Simulation summary

Task: estimate the GGA-PBEsol result for hexagonal AuRbS (No. 187).
Answer: volume per atom 26.0 A^3/atom
Measurements on AuRbS (Cmcm) find a volume of 29.63 Å³/atom (diffraction).

Q: What does HSE06 give for delta′-NbN (No. 194) (under uniaxial strain of +0.75% in the [1-100] direction)?
A: The volume per atom is 10.5 A^3/atom.
As measured, unstrained NbN (P63/mmc) has a volume of 10.55 Å³/atom (diffraction).

Q: What does GGA-PBEsol give for orthorhombic Ti2HfZr3Ge2Si (No. 38)?
A: The volume per atom is 18.1 A^3/atom.

Task: estimate the PET-MAD-S 1.6 (machine-learned potential) result for monoclinic InNaRb2I4 (No. 10).
Answer: volume per atom 43.4 A^3/atom